{"compound": "SiC", "space_group": "Amm2", "lab value": "SiC (R3m): volume = 10.36 Å³/atom (diffraction)", "method": "r2SCAN", "volume [Å³ per atom]": 11.1}
{"compound": "perovskite RbVF3", "method": "MACE-MPA-0 (machine-learned potential)", "bulk modulus [GPa]": 66}
{"compound": "KZnErH6", "space_group": "P3m1", "method": "r2SCAN", "remark": "not the ground state", "formation energy [eV per atom]": -0.27}
{"compound": "trirutile-type Li2TiF6", "system": "-1.5% biaxial strain in the (001) plane", "lab value": "unstrained Li2TiF6 (P42/mnm): volume = 10.64 Å³/atom (diffraction)", "method": "PET-MAD-S 1.6 (machine-learned potential)", "volume [Å³ per atom]": 10.3}